Relaxed structures from a DFT study of Gd on Bi's site in SrBi2Ta2O9 (Cmc21)

They can include metastable forms and reference structures, such as a clean host or a free molecule. Learned potentials proposed many of the starting structures, and made any amorphous part.

A periodic cell (Bi15GdO72Sr8Ta16), relaxed in r2SCAN with forces of up to 0.13 eV/Å left:
112
Lattice="0 0 -11.1166 0 11.1055 -5.5583 12.5713 -2.7764 0" pbc="T T T"
O 10.466 8.397 -15.526
O 1.703 8.38 -15.401
O 6.298 8.408 -15.101
O 8.625 4.549 -14.115
O 0.006 6.687 -14.073
O 3.952 7.316 -14.118
Ta 10.471 4.176 -14.012
Ta 2.106 6.947 -14.009
Sr -0.001 9.719 -13.987
Bi 5.033 3.997 -13.529
Bi 7.534 6.77 -13.514
Bi 5.036 9.558 -13.524
O 10.446 2.686 -12.751
O 2.146 5.448 -12.751
O 10.46 8.238 -12.753
O 1.657 2.709 -12.627
O 10.875 5.492 -12.622
O 1.706 8.264 -12.62
O 6.305 2.726 -12.336
O 6.255 5.48 -12.314
O 6.307 8.251 -12.326
O 8.606 1.016 -11.312
O 12.566 1.639 -11.31
O 3.907 3.616 -11.327
O 8.625 6.566 -11.328
O 3.953 9.335 -11.318
O 0.008 9.967 -11.314
Sr 12.552 -1.404 -11.213
Ta 10.459 1.377 -11.233
Ta 2.085 4.135 -11.236
Sr 0.004 6.931 -11.213
Ta 10.472 6.931 -11.235
Ta 2.106 9.71 -11.24
Gd 5.055 1.579 -10.762
Bi 5.033 7.137 -10.751
Bi 7.512 -1.199 -10.718
Bi 7.549 4.347 -10.728
O 2.139 0.097 -10.009
O 10.451 2.854 -9.965
O 2.15 5.618 -9.974
O 10.452 8.405 -9.965
O 10.889 5.602 -9.852
O 1.705 8.377 -9.852
O 10.87 0.046 -9.848
O 1.644 2.828 -9.844
O 6.236 0.06 -9.502
O 6.357 2.902 -9.508
O 6.269 5.662 -9.546
O 6.301 8.43 -9.548
O 3.938 1.779 -8.675
O 8.622 -1.028 -8.556
Ta 10.469 -1.38 -8.457
O 0.007 1.126 -8.529
Ta 2.102 1.405 -8.47
Ta 10.481 4.181 -8.456
O 8.643 4.586 -8.548
O 0.01 6.686 -8.54
Ta 2.107 6.95 -8.461
O 3.953 7.334 -8.541
Sr 12.567 1.394 -8.426
Sr 0.006 9.725 -8.438
Bi 7.516 1.219 -7.966
Bi 5.065 4.004 -7.995
Bi 7.545 6.784 -7.969
Bi 5.015 9.545 -7.959
O 2.148 -0.099 -7.219
O 10.458 2.692 -7.193
O 2.118 5.46 -7.197
O 10.457 8.234 -7.193
O 10.871 -0.063 -7.067
O 1.724 2.708 -7.066
O 10.898 5.492 -7.063
O 1.698 8.262 -7.066
O 6.283 2.675 -6.761
O 6.281 5.466 -6.777
O 6.301 8.256 -6.768
O 6.249 -0.08 -6.743
O 8.619 1.012 -5.773
O 0.001 4.392 -5.752
O 8.628 6.543 -5.773
O 3.951 9.339 -5.771
Sr 0 1.384 -5.654
Ta 10.466 1.375 -5.679
O 3.957 3.783 -5.75
Ta 2.114 4.153 -5.678
Ta 10.474 6.922 -5.678
Ta 2.093 9.698 -5.681
O 0.009 9.959 -5.747
Sr 0.007 6.92 -5.649
Bi 7.534 -1.198 -5.173
Bi 5.023 1.571 -5.178
Bi 7.543 4.346 -5.184
Bi 5.026 7.118 -5.185
O 2.12 0.087 -4.421
O 10.466 2.849 -4.406
O 2.111 5.631 -4.412
O 10.861 0.042 -4.289
O 1.701 2.824 -4.29
O 10.884 5.593 -4.291
O 6.258 0.096 -3.969
O 6.296 2.869 -3.983
O 6.268 5.641 -3.991
O 12.565 -1.642 -2.971
O 8.609 -1.018 -2.974
Ta 10.458 -1.376 -2.894
Ta 2.089 1.403 -2.898
Sr 12.562 1.392 -2.879
O 3.943 1.777 -2.946
Bi 7.507 1.237 -2.387
O 2.126 -0.1 -1.651
O 10.862 -0.058 -1.503
O 6.182 -0.024 -1.164

A periodic cell (Bi15GdO72Sr8Ta16, charge +2), relaxed in r2SCAN with forces of up to 0.35 eV/Å left:
112
Lattice="0 0 -11.1166 0 11.1055 -5.5583 12.5713 -2.7764 0" pbc="T T T"
O 10.442 8.41 -15.502
O 1.78 8.445 -15.359
O 6.286 8.394 -15.058
O 8.622 4.567 -14.145
O 0.007 6.724 -14.068
Ta 10.473 4.186 -14.004
Sr 12.561 6.935 -13.962
Ta 2.116 6.962 -13.974
O 3.969 7.294 -14.043
Bi 7.513 6.803 -13.561
Bi 4.993 9.516 -13.492
Bi 4.941 4.014 -13.436
O 2.151 5.431 -12.776
O 10.435 2.696 -12.744
O 10.489 8.266 -12.739
O 1.597 2.696 -12.627
O 10.837 5.501 -12.607
O 1.707 8.265 -12.587
O 6.303 5.437 -12.318
O 6.303 8.228 -12.295
O 6.209 2.592 -12.217
O 8.645 0.937 -11.359
O 3.83 3.525 -11.422
O 12.564 1.664 -11.313
O 8.617 6.639 -11.311
O 3.969 9.319 -11.278
O 0.002 9.97 -11.287
Sr 12.55 -1.4 -11.188
Ta 10.474 1.386 -11.224
Ta 2.05 4.138 -11.23
Sr 12.564 4.184 -11.193
Ta 10.502 6.971 -11.222
Ta 2.133 9.725 -11.228
Gd 4.652 1.191 -10.84
Bi 7.759 4.565 -10.772
Bi 7.463 -1.199 -10.714
O 6.286 2.771 -10.74
Bi 5.045 7.071 -10.72
O 2.301 0.236 -10.115
O 2.167 5.654 -9.999
O 10.424 8.427 -9.951
O 10.463 2.856 -9.947
O 10.885 0.053 -9.837
O 1.638 2.87 -9.815
O 10.848 5.613 -9.844
O 1.726 8.415 -9.821
O 6.151 0.058 -9.523
O 6.323 5.592 -9.537
O 6.332 8.364 -9.527
O 3.964 1.831 -8.694
Ta 10.481 -1.357 -8.452
O 8.625 -0.969 -8.481
O 0.046 1.113 -8.545
Ta 2.114 1.425 -8.452
O 8.625 4.537 -8.536
O 0.024 6.734 -8.527
Ta 2.118 6.958 -8.469
O 3.982 7.292 -8.54
Sr 12.565 1.423 -8.425
Ta 10.485 4.189 -8.434
Sr 0.007 9.722 -8.416
Bi 5.006 9.498 -7.979
Bi 7.541 1.117 -7.918
Bi 7.513 6.756 -7.917
Bi 4.907 4.032 -7.756
O 2.176 -0.125 -7.261
O 10.501 2.711 -7.177
O 2.13 5.446 -7.229
O 10.48 8.251 -7.167
O 10.919 -0.044 -7.067
O 10.891 5.518 -7.052
O 1.757 2.709 -7.046
O 1.771 8.266 -7.031
O 6.246 2.653 -6.81
O 6.268 -0.136 -6.721
O 6.205 5.494 -6.704
O 6.28 8.242 -6.736
O 8.62 1.013 -5.859
O 3.96 3.862 -5.789
O 3.998 9.555 -5.78
Ta 10.466 1.381 -5.678
Ta 2.054 4.196 -5.657
O 0.024 4.413 -5.746
O 8.619 6.526 -5.724
Ta 10.454 6.93 -5.652
Ta 2.099 9.715 -5.672
O 0.039 9.973 -5.684
Sr 0.007 1.393 -5.648
Sr 0.009 6.964 -5.631
Bi 7.532 -1.308 -5.194
Bi 5.025 7.097 -5.16
Bi 5.055 1.522 -5.079
Bi 7.533 4.331 -5.098
O 2.139 0.14 -4.463
O 10.466 2.847 -4.401
O 2.113 5.692 -4.433
O 10.846 0.062 -4.29
O 1.738 2.87 -4.272
O 10.889 5.605 -4.281
O 6.293 0.038 -3.98
O 6.238 5.66 -3.974
O 6.276 2.858 -3.874
O 12.552 -1.637 -3.022
Ta 10.493 -1.37 -2.873
O 8.62 -0.976 -2.923
Ta 2.07 1.411 -2.89
Sr 12.548 1.418 -2.866
O 3.943 1.758 -2.868
Bi 7.618 1.051 -2.375
O 2.078 -0.103 -1.687
O 10.904 -0.045 -1.506
O 6.199 -0.095 -1.199

A periodic cell (Bi15GdO72Sr8Ta16, charge +4), relaxed in r2SCAN with forces of up to 0.34 eV/Å left:
112
Lattice="0 0 -11.1166 0 11.1055 -5.5583 12.5713 -2.7764 0" pbc="T T T"
O 10.465 8.376 -15.474
O 1.768 8.403 -15.357
O 6.325 8.372 -15.059
O 8.632 4.55 -14.163
O 3.991 7.301 -14.065
Ta 10.474 4.183 -13.997
O 0.047 6.709 -14.013
Ta 2.136 6.94 -13.951
Sr 0 9.706 -13.961
Bi 7.542 6.842 -13.593
Bi 5.027 9.514 -13.477
O 10.475 2.72 -12.686
O 2.278 5.42 -12.731
O 10.434 8.287 -12.692
O 1.723 2.725 -12.596
O 10.83 5.522 -12.614
O 1.739 8.268 -12.575
O 6.287 5.501 -12.413
O 6.107 2.821 -12.265
O 6.353 8.259 -12.281
O 3.948 3.048 -11.48
O 8.584 1.004 -11.276
O 0.1 4.477 -11.278
O 8.617 6.521 -11.277
O 12.539 7.177 -11.28
O 3.995 9.363 -11.252
Sr 0.001 1.357 -11.196
Ta 10.392 1.378 -11.212
Ta 1.951 4.155 -11.214
Sr 12.54 4.222 -11.202
Ta 10.533 6.972 -11.208
Ta 2.146 9.707 -11.214
O 5.331 3.095 -11.032
Gd 4.476 0.794 -10.764
Bi 7.685 4.636 -10.828
Bi 7.494 -1.206 -10.699
Bi 5.007 7.111 -10.72
O 2.245 0.175 -10.048
O 2.318 5.606 -9.983
O 10.908 0.056 -9.853
O 10.521 2.837 -9.92
O 10.405 8.411 -9.9
O 1.685 2.863 -9.799
O 10.879 5.606 -9.833
O 1.73 8.383 -9.835
O 6.283 5.627 -9.56
O 6.195 0.053 -9.511
O 6.328 8.4 -9.527
O 3.964 1.709 -8.664
O 8.637 4.561 -8.574
O 3.995 7.339 -8.557
O 8.64 -0.962 -8.524
O 0.025 1.126 -8.517
O 0.081 6.708 -8.522
Ta 2.128 6.929 -8.47
Ta 10.501 -1.366 -8.45
Ta 2.113 1.411 -8.417
Sr 12.554 1.411 -8.393
Ta 10.474 4.194 -8.441
Sr 0.028 9.732 -8.427
Bi 4.995 9.495 -8.016
Bi 7.574 1.113 -7.91
Bi 7.497 6.782 -7.939
Bi 4.899 4.04 -7.725
O 2.129 -0.118 -7.203
O 2.183 5.449 -7.203
O 10.902 -0.033 -7.065
O 10.499 2.737 -7.142
O 10.908 5.526 -7.06
O 10.469 8.281 -7.126
O 1.77 2.71 -7.029
O 1.811 8.269 -7.035
O 6.289 2.68 -6.836
O 6.305 -0.138 -6.721
O 6.209 5.5 -6.717
O 6.273 8.26 -6.743
O 8.619 1.029 -5.837
O 0.041 4.41 -5.75
Ta 10.468 1.377 -5.67
O 3.983 3.837 -5.75
O 8.615 6.525 -5.733
Ta 10.452 6.917 -5.657
O 4 9.596 -5.679
Ta 2.055 9.662 -5.664
O 0.058 9.964 -5.71
Sr 0.01 1.392 -5.635
Ta 2.055 4.184 -5.638
Sr 0.004 6.936 -5.633
Bi 7.551 -1.286 -5.217
Bi 7.604 4.327 -5.195
Bi 5.013 7.141 -5.181
Bi 5.046 1.507 -5.144
O 2.06 0.09 -4.407
O 10.506 2.819 -4.359
O 2.127 5.659 -4.395
O 10.861 0.045 -4.288
O 1.708 2.857 -4.265
O 10.908 5.583 -4.288
O 6.298 0.048 -3.984
O 6.298 2.9 -3.973
O 6.262 5.634 -4.014
O 3.961 1.757 -3.079
O 12.556 -1.601 -2.932
Ta 10.506 -1.356 -2.852
O 8.635 -0.879 -2.854
Ta 2.123 1.407 -2.894
Sr 12.548 1.413 -2.888
Bi 5.027 4.155 -2.664
Bi 7.544 1.035 -2.392
O 2.178 -0.051 -1.622
O 10.915 0.006 -1.472
O 6.168 -0.077 -1.18

A periodic cell (Bi15GdO72Sr8Ta16, charge +4, atomic moments summing to 1.7 μB), relaxed in r2SCAN with forces of up to 0.22 eV/Å left:
112
Lattice="0 0 -11.1166 0 11.1055 -5.5583 12.5713 -2.7764 0" pbc="T T T"
O 10.449 8.412 -15.502
O 1.821 8.437 -15.356
O 6.305 8.374 -15.056
O 8.622 4.568 -14.186
O 0.014 6.735 -14.073
Ta 10.472 4.183 -14.006
Sr 12.567 6.934 -13.977
Ta 2.116 6.956 -13.96
O 3.988 7.235 -14.014
Bi 4.869 4.221 -13.658
Bi 7.515 6.79 -13.596
Bi 5.007 9.474 -13.487
O 10.431 2.696 -12.75
O 2.155 5.415 -12.777
O 10.434 8.264 -12.74
O 1.61 2.695 -12.624
O 10.829 5.502 -12.615
O 1.714 8.269 -12.581
O 6.327 5.303 -12.402
O 6.319 8.187 -12.289
O 6.136 2.52 -12.063
O 8.657 0.911 -11.385
O 3.888 3.511 -11.435
O 12.568 1.648 -11.3
O 8.605 6.628 -11.287
O 12.55 7.217 -11.293
O 3.985 9.31 -11.251
Sr 12.56 -1.401 -11.174
Ta 10.504 1.389 -11.221
Ta 2.112 4.1 -11.234
Sr 0 6.938 -11.204
Ta 10.565 6.984 -11.223
Ta 2.156 9.719 -11.219
Gd 4.436 0.922 -10.787
O 6.399 2.621 -10.825
Bi 7.482 -1.167 -10.708
Bi 7.834 4.711 -10.7
Bi 4.988 7.086 -10.677
O 2.253 0.225 -10.093
O 10.46 2.859 -9.951
O 2.183 5.65 -10.008
O 10.861 5.608 -9.854
O 10.399 8.423 -9.95
O 10.882 0.05 -9.838
O 1.666 2.865 -9.809
O 1.701 8.416 -9.828
O 6.123 0.067 -9.555
O 6.316 5.636 -9.539
O 6.305 8.398 -9.526
O 3.962 1.753 -8.7
O 8.639 4.588 -8.569
O 3.98 7.321 -8.582
Ta 10.476 -1.355 -8.451
O 8.612 -0.95 -8.503
O 0.032 1.122 -8.515
O 0.023 6.74 -8.513
Ta 2.119 6.936 -8.489
Ta 2.103 1.417 -8.426
Sr 0.001 4.189 -8.434
Ta 10.512 4.188 -8.432
Sr 0.014 9.716 -8.406
Bi 4.998 9.568 -8.011
Bi 7.536 1.104 -7.888
Bi 7.483 6.822 -7.881
Bi 4.894 4.027 -7.71
O 2.164 -0.13 -7.239
O 10.484 2.712 -7.182
O 2.151 5.454 -7.233
O 10.488 8.246 -7.165
O 10.904 -0.04 -7.067
O 1.778 2.716 -7.04
O 10.871 5.521 -7.044
O 1.81 8.263 -7.029
O 6.252 2.659 -6.755
O 6.273 -0.177 -6.736
O 6.172 5.533 -6.692
O 6.239 8.294 -6.74
O 8.605 1.013 -5.859
O 3.966 3.885 -5.752
O 0.033 4.415 -5.758
O 4.003 9.738 -5.758
Sr 0.021 1.42 -5.655
Ta 10.457 1.378 -5.678
O 8.582 6.568 -5.704
Ta 2.055 9.691 -5.682
O 0.054 9.963 -5.689
Ta 2.04 4.209 -5.648
Ta 10.423 6.929 -5.646
Sr -0.001 6.958 -5.626
Bi 7.523 -1.354 -5.244
Bi 5.012 7.125 -5.183
Bi 7.523 4.312 -5.101
Bi 5.047 1.527 -5.044
O 2.148 0.133 -4.454
O 10.471 2.849 -4.411
O 2.122 5.694 -4.425
O 10.837 0.067 -4.293
O 1.742 2.873 -4.268
O 10.888 5.61 -4.289
O 6.336 0.053 -4.004
O 6.184 5.656 -3.985
O 6.219 2.944 -3.855
O 12.545 -1.637 -3.036
Ta 10.544 -1.383 -2.869
O 8.625 -0.979 -2.898
Ta 2.101 1.417 -2.891
Sr 12.555 1.422 -2.856
O 3.962 1.77 -2.881
Bi 7.725 0.949 -2.431
O 2.075 -0.078 -1.677
O 10.914 -0.045 -1.51
O 6.219 -0.044 -1.232

A periodic cell (Bi15GdO72Sr8Ta16, charge +3, atomic moments summing to 0.9 μB), relaxed in r2SCAN with forces of up to 0.26 eV/Å left:
112
Lattice="0 0 -11.1166 0 11.1055 -5.5583 12.5713 -2.7764 0" pbc="T T T"
O 10.444 8.405 -15.496
O 1.799 8.439 -15.352
O 6.293 8.381 -15.053
O 8.622 4.568 -14.162
O 0.018 6.728 -14.072
Ta 10.473 4.189 -14.004
Sr 12.565 6.935 -13.972
Ta 2.117 6.955 -13.962
O 3.975 7.288 -14.025
Bi 7.491 6.808 -13.595
Bi 4.892 4.043 -13.501
Bi 4.981 9.496 -13.48
O 2.178 5.408 -12.787
O 10.454 2.706 -12.737
O 10.455 8.274 -12.727
O 1.592 2.69 -12.621
O 10.842 5.509 -12.612
O 1.705 8.26 -12.575
O 6.284 5.434 -12.351
O 6.312 8.231 -12.286
O 6.477 2.786 -12.192
O 3.87 3.491 -11.454
O 8.667 0.918 -11.373
O 0.019 4.439 -11.301
O 8.619 6.595 -11.286
O 12.557 7.205 -11.28
O 3.975 9.32 -11.279
Sr 12.559 -1.405 -11.176
Ta 10.488 1.387 -11.221
Ta 2.084 4.11 -11.233
Sr 12.565 4.171 -11.195
Ta 10.539 6.978 -11.221
Ta 2.142 9.718 -11.219
O 6.253 2.555 -10.873
Gd 4.474 0.974 -10.813
Bi 7.795 4.637 -10.77
Bi 7.46 -1.175 -10.717
Bi 5.021 7.057 -10.699
O 2.243 0.231 -10.093
O 2.197 5.65 -10.013
O 10.469 2.856 -9.938
O 10.403 8.419 -9.94
O 10.893 0.052 -9.837
O 1.66 2.872 -9.806
O 10.865 5.607 -9.848
O 1.717 8.418 -9.82
O 6.13 0.064 -9.536
O 6.314 5.599 -9.549
O 6.318 8.375 -9.527
O 3.954 1.76 -8.693
O 3.982 7.312 -8.564
Ta 10.475 -1.354 -8.453
O 8.617 -0.953 -8.498
O 0.03 1.123 -8.522
O 8.641 4.585 -8.531
O 0.042 6.733 -8.513
Ta 2.119 6.936 -8.484
Ta 2.1 1.417 -8.428
Sr 12.566 1.421 -8.43
Ta 10.484 4.195 -8.431
Sr 0.012 9.715 -8.415
Bi 5.005 9.533 -8.002
Bi 7.529 1.109 -7.908
Bi 7.491 6.777 -7.909
Bi 4.895 4.024 -7.737
O 2.149 -0.134 -7.245
O 10.495 2.717 -7.171
O 2.154 5.441 -7.235
O 10.489 8.259 -7.156
O 10.906 -0.036 -7.066
O 1.752 2.709 -7.036
O 10.898 5.525 -7.048
O 1.808 8.259 -7.022
O 6.252 2.655 -6.786
O 6.263 -0.144 -6.722
O 6.17 5.518 -6.701
O 6.25 8.278 -6.729
O 8.608 1.024 -5.854
O 3.96 3.858 -5.783
O 3.994 9.724 -5.757
Sr 0.009 1.409 -5.652
Ta 10.455 1.38 -5.679
Ta 2.043 4.202 -5.651
O 0.033 4.419 -5.749
O 8.599 6.543 -5.728
Ta 10.43 6.926 -5.653
Ta 2.059 9.692 -5.676
O 0.046 9.964 -5.69
Sr 0.002 6.958 -5.632
Bi 7.515 -1.344 -5.238
Bi 5.018 7.093 -5.166
Bi 5.05 1.525 -5.081
Bi 7.521 4.311 -5.092
O 2.142 0.136 -4.456
O 10.469 2.846 -4.398
O 2.128 5.695 -4.433
O 10.843 0.064 -4.292
O 1.738 2.875 -4.263
O 10.889 5.606 -4.287
O 6.308 0.028 -3.998
O 6.207 5.652 -3.98
O 6.25 2.89 -3.881
O 12.545 -1.636 -3.034
Ta 10.525 -1.372 -2.868
O 8.627 -0.952 -2.894
Ta 2.082 1.413 -2.89
Sr 12.555 1.426 -2.861
O 3.948 1.776 -2.855
Bi 7.662 0.991 -2.415
O 2.067 -0.082 -1.679
O 10.924 -0.038 -1.508
O 6.186 -0.03 -1.217

A periodic cell (Bi15GdO72Sr8Ta16, charge +4), relaxed in HSE06 with forces of up to 0.11 eV/Å left:
112
Lattice="0 0 -11.1166 0 11.1055 -5.5583 12.5713 -2.7764 0" pbc="T T T"
O 10.487 8.36 -15.478
O 1.758 8.392 -15.387
O 6.309 8.377 -15.059
O 8.67 4.545 -14.19
O 3.96 7.3 -14.092
Ta 10.501 4.182 -14
O 0.049 6.705 -14.03
Ta 2.117 6.938 -13.952
Sr 0 9.71 -13.975
Bi 5.06 4.182 -13.732
Bi 7.55 6.863 -13.562
Bi 5.033 9.509 -13.429
O 10.489 2.73 -12.688
O 2.252 5.449 -12.713
O 10.44 8.299 -12.691
O 1.697 2.745 -12.628
O 10.855 5.528 -12.636
O 1.725 8.283 -12.602
O 6.347 5.471 -12.439
O 6.34 8.238 -12.29
O 5.998 2.816 -12.161
O 3.894 3.069 -11.432
O 8.628 0.982 -11.28
O 0.093 4.479 -11.284
O 8.643 6.515 -11.3
O 12.529 7.183 -11.286
O 3.966 9.382 -11.286
Sr 0.001 1.353 -11.203
Ta 10.422 1.376 -11.214
Ta 1.933 4.152 -11.215
Sr 12.541 4.221 -11.211
Ta 10.55 6.976 -11.213
Ta 2.13 9.713 -11.22
O 5.243 3.151 -11
Gd 4.483 0.801 -10.769
Bi 7.705 4.667 -10.808
Bi 5.015 7.124 -10.654
Bi 7.511 -1.192 -10.624
O 2.228 0.156 -10.045
O 2.285 5.586 -9.97
O 10.927 0.047 -9.868
O 10.532 2.825 -9.921
O 10.885 5.599 -9.854
O 1.716 8.377 -9.864
O 10.41 8.399 -9.899
O 1.657 2.849 -9.82
O 6.324 5.676 -9.582
O 6.215 0.067 -9.507
O 6.295 8.442 -9.539
O 3.933 1.692 -8.661
O 8.666 -0.982 -8.568
O 8.664 4.554 -8.58
O 3.966 7.338 -8.588
Ta 10.521 -1.37 -8.459
O 0.016 1.115 -8.53
O 0.08 6.714 -8.541
Ta 2.102 6.928 -8.476
Ta 2.1 1.414 -8.422
Sr 12.551 1.413 -8.401
Ta 10.486 4.193 -8.448
Sr 0.03 9.729 -8.438
Bi 4.99 9.463 -7.961
Bi 7.566 1.117 -7.866
Bi 7.5 6.757 -7.884
Bi 4.927 4.008 -7.677
O 2.091 -0.094 -7.191
O 2.148 5.487 -7.187
O 10.904 -0.028 -7.086
O 1.754 2.73 -7.06
O 10.525 2.749 -7.143
O 10.923 5.532 -7.081
O 1.804 8.293 -7.065
O 10.484 8.294 -7.127
O 6.273 2.634 -6.835
O 6.23 8.205 -6.762
O 6.342 -0.177 -6.727
O 6.242 5.454 -6.722
O 8.646 1.038 -5.846
O 3.956 3.848 -5.781
O 0.043 4.406 -5.759
Sr 0.017 1.398 -5.655
Ta 10.482 1.377 -5.676
O 8.648 6.512 -5.738
Ta 10.476 6.912 -5.662
O 3.979 9.608 -5.71
Ta 2.041 9.665 -5.667
O 0.056 9.966 -5.725
Ta 2.041 4.186 -5.644
Sr 0.008 6.93 -5.649
Bi 7.541 -1.288 -5.184
Bi 5.055 1.512 -5.063
Bi 7.617 4.34 -5.132
Bi 5.019 7.142 -5.127
O 2.043 0.076 -4.4
O 10.532 2.808 -4.363
O 2.115 5.634 -4.381
O 10.871 0.038 -4.31
O 1.706 2.843 -4.292
O 10.929 5.575 -4.31
O 6.345 0.088 -3.999
O 6.261 2.944 -3.952
O 6.281 5.653 -4.006
O 3.935 1.73 -3.073
O 12.546 -1.604 -2.953
Ta 10.53 -1.359 -2.857
O 8.66 -0.865 -2.852
Ta 2.103 1.407 -2.896
Sr 12.548 1.412 -2.906
Bi 7.576 0.979 -2.354
O 2.145 -0.022 -1.611
O 10.932 0.009 -1.493
O 6.188 -0.105 -1.186

A periodic cell (Bi15GdO72Sr8Ta16, charge +3, net moment 1 μB), relaxed in HSE06 with forces of up to 0.17 eV/Å left:
112
Lattice="0 0 -11.1166 0 11.1055 -5.5583 12.5713 -2.7764 0" pbc="T T T"
O 10.465 8.388 -15.496
O 1.789 8.426 -15.386
O 6.284 8.371 -15.043
O 8.652 4.553 -14.181
O 0.015 6.729 -14.085
O 3.952 7.266 -14.056
Ta 10.497 4.184 -14.01
Sr 12.56 6.942 -13.983
Ta 2.102 6.958 -13.97
Bi 7.483 6.814 -13.56
Bi 4.878 4.081 -13.448
Bi 5.002 9.493 -13.444
O 2.15 5.442 -12.773
O 10.47 2.723 -12.729
O 10.462 8.291 -12.724
O 1.591 2.712 -12.648
O 10.847 5.52 -12.638
O 1.698 8.278 -12.608
O 6.307 5.404 -12.377
O 6.299 8.209 -12.288
O 6.416 2.759 -12.061
O 3.849 3.539 -11.476
O 8.693 0.904 -11.37
O 0.015 4.437 -11.315
O 8.637 6.586 -11.295
O 12.546 7.204 -11.291
O 3.946 9.348 -11.303
Sr 12.56 -1.406 -11.192
Ta 10.502 1.386 -11.224
Ta 2.057 4.12 -11.235
Sr 12.563 4.174 -11.21
Ta 10.548 6.984 -11.226
Ta 2.125 9.723 -11.225
Gd 4.463 0.944 -10.793
O 6.231 2.569 -10.786
Bi 7.815 4.677 -10.75
Bi 7.468 -1.175 -10.64
Bi 5.02 7.069 -10.642
O 2.22 0.205 -10.08
O 2.166 5.634 -10
O 10.912 0.044 -9.858
O 10.485 2.839 -9.936
O 10.87 5.597 -9.875
O 1.706 8.405 -9.85
O 10.412 8.405 -9.936
O 1.657 2.858 -9.835
O 6.35 5.646 -9.574
O 6.139 0.042 -9.531
O 6.285 8.416 -9.543
O 3.92 1.733 -8.691
O 8.67 4.594 -8.552
O 3.957 7.302 -8.584
Ta 10.494 -1.356 -8.463
O 8.644 -0.962 -8.548
O 0.019 1.123 -8.54
O 0.039 6.745 -8.537
Ta 2.1 6.938 -8.49
Ta 2.081 1.418 -8.43
Sr 12.566 1.426 -8.441
Ta 10.505 4.198 -8.439
Sr 0.011 9.726 -8.438
Bi 7.513 1.113 -7.863
Bi 5.01 9.515 -7.937
Bi 7.495 6.753 -7.842
Bi 4.924 3.996 -7.696
O 2.109 -0.105 -7.229
O 10.528 2.744 -7.166
O 2.11 5.479 -7.219
O 10.514 8.276 -7.155
O 10.908 -0.025 -7.092
O 1.74 2.73 -7.067
O 10.915 5.539 -7.074
O 1.798 8.29 -7.057
O 6.221 2.611 -6.774
O 6.304 -0.195 -6.734
O 6.201 5.474 -6.708
O 6.22 8.235 -6.732
O 8.635 1.045 -5.883
O 3.94 3.883 -5.811
O 0.031 4.407 -5.757
O 8.634 6.547 -5.753
O 3.968 9.733 -5.777
Sr 0.005 1.407 -5.667
Ta 10.471 1.383 -5.687
Ta 2.031 4.204 -5.658
Ta 10.457 6.927 -5.66
Ta 2.038 9.693 -5.685
O 0.047 9.969 -5.698
Sr 0.001 6.948 -5.65
Bi 7.503 -1.34 -5.208
Bi 5.033 7.078 -5.114
Bi 5.058 1.531 -4.986
Bi 7.533 4.291 -5.02
O 2.116 0.112 -4.438
O 10.491 2.829 -4.395
O 2.099 5.67 -4.421
O 10.843 0.055 -4.318
O 1.739 2.861 -4.296
O 10.9 5.596 -4.311
O 6.35 0.065 -4.008
O 6.254 5.677 -3.991
O 6.222 2.922 -3.852
O 12.543 -1.623 -3.049
Ta 10.538 -1.373 -2.873
O 8.647 -0.948 -2.884
Ta 2.065 1.417 -2.896
Sr 12.551 1.426 -2.88
O 3.93 1.762 -2.873
Bi 7.699 0.944 -2.384
O 2.036 -0.049 -1.664
O 10.933 -0.027 -1.532
O 6.217 -0.054 -1.227
